cotunnite (PbCl2), geometry from r2SCAN plus rVV10 nonlocal correlation by G0W0@r2SCAN, plus r2SCAN's shift by spin-orbit coupling -> computed energy gap 5.00 eV; vs experiment: band gap 4.88 eV (orthorhombic, 298 K)
OsGe2 in C2/m by optB86b-vdW -> ΔHf -0.08 eV per atom
SnCdP2 chalcopyrite by r2SCANh -> ΔHf -0.19 eV per atom; vs experiment: formation enthalpy -89.8 kJ/mol
Yb2Ni12P7 in P-6 by DFT (r2SCAN) -> total magnetic moment per atom 0.00 μ_B/atom
rocksalt SnTe by optB88-vdW (remark: negative for an imaginary frequency, so the structure is unstable in this method) -> transverse optical phonon frequency at the Γ point -50.5 cm-1; vs experiment: zone-centre TO phonon 3.2 meV (rock salt, 4 K)
zincochromite (Cr2ZnO4) by DFT (PBE) -> lattice constant a 8.386 Å; vs experiment: a = 8.327 Å (spinel, X-ray diffraction)
alpha-Ta5Si3 by DFT (r2SCAN) -> ΔHf -0.66 eV per atom; vs experiment: formation enthalpy -335 kJ/mol (298 K)
FeBaSi4O10 in P4/ncc by vdW-DF2 -> spin moment per Fe atom 3.33 Bohr magnetons
SnIrZr in P-62c by HSE06+D3 -> lattice constant a 7.245 Å, c 7.213 Å; vs experiment: a = 7.321, c = 7.322 Å (single crystal, single-crystal X-ray diffraction)
cotunnite-type PbBr2 in Pnma by r2SCAN, corrected for spin-orbit coupling -> ΔHf -0.96 eV per atom; vs experiment: formation enthalpy -277.4 kJ/mol (298 K)
rocksalt RbCl, geometry from r2SCAN plus rVV10 nonlocal correlation by r2SCANh -> computed energy gap 6.34 eV; vs experiment: band gap 8.3 eV
C14 Al2Hf by B3LYP -> atomic volume 17.5 Å³/atom
gamma-Ge3N4 in Fd-3m by revPBE+D3 -> ΔHf -0.05 eV per atom; vs experiment: Ge3N4 (phase not stated): formation enthalpy -15.1 kcal/mol (298 K)
chalcopyrite AlCuTe2 by DFT (r2SCAN) -> ΔHf -0.42 eV per atom
α-BeCl2 in Ibam by DFT-LDA -> computed minimum direct band gap 6.15 eV
BiCu3S3 in P212121 by revPBE+D3 (remark: it relaxed far from the starting structure) -> highest vibrational frequency at Γ including longitudinal-transverse optical splitting 379 cm-1
α-Bi2O3 in P2_1/c by DFT (r2SCAN) -> longitudinal sound speed 3.22 km/s, shear sound velocity 1.82 km/s
LiH in Fm-3m by PBE+D3 -> high-frequency dielectric constant 4.56; vs experiment: electronic permittivity 3.6 (NaCl type, infrared reflectivity oscillator fit)
Bi2MnTe4 in R-3m by rVV10 -> atomic volume 33.0 Å³/atom; vs experiment: volume 31.69 Å³/atom (diffraction)
FeGe2 in I4/mcm by DFT (r2SCAN) -> lattice constant a 5.911 Å, c 4.918 Å; vs experiment: a = 5.911, c = 4.951 Å (CuAl2 type)
full-Heusler SnMnPd2 by rVV10 -> lattice constant a 6.464 Å; vs experiment: a = 6.38 Å (L21, 298 K)
AgAsSe2 in R-3m by DFT (PBE) -> lattice constant a 3.923 Å, c 19.669 Å; vs experiment: a = 3.915, c = 20.376 Å (diffraction)
CuSe3Br in Pmna by DFT (r2SCAN) -> C33 47.8 GPa, C44 14.0 GPa, C66 6.5 GPa
Y3Fe5O12 in Ia-3d by HSE06+D3 -> ΔHf -2.58 eV per atom; vs experiment: formation enthalpy -4980 kJ/mol (cubic garnet, powder, 298 K, oxide melt drop solution calorimetry)
MoVO5 in P4/n by B3LYP (remark: in its own antiferromagnetic order) -> total magnetic moment per atom 0.00 μ_B/atom
stibnite Sb2S3 in Pnma by DFT (r2SCAN) -> εs 59.9; vs experiment: static permittivity 180 (along c)
NaCl-type YSb by r2SCAN+D3 -> G (polycrystalline average) 41.6 GPa, E_iso 103 GPa, Poisson's ratio of a randomly oriented polycrystal 0.240, C11 162 GPa, C12 18.2 GPa, C13 18.2 GPa
Cr2SiO4 in Fddd by vdW-DF3-opt2 -> atomic volume 10.8 Å³/atom; vs experiment: volume 10.89 Å³/atom (diffraction)
Heusler LiPd2Ge in Fm-3m by DFT (r2SCAN) -> lattice constant a 6.025 Å; vs experiment: a = 6.008 Å (Heusler L21, 300 K, powder XRD)
rocksalt CdO by PBE+D3 -> ΔHf -1.07 eV per atom; vs experiment: formation enthalpy -258.4 kJ/mol (298 K, Kubaschewski thermochemical tables)
Cr3B4 in Immm by DFT (r2SCAN) (remark: in its own antiferromagnetic order) -> total magnetic moment per atom 0.00 μ_B/atom
CuBaTeF in P4/nmm by hybrid DFT (HSE06) -> atomic volume 23.3 Å³/atom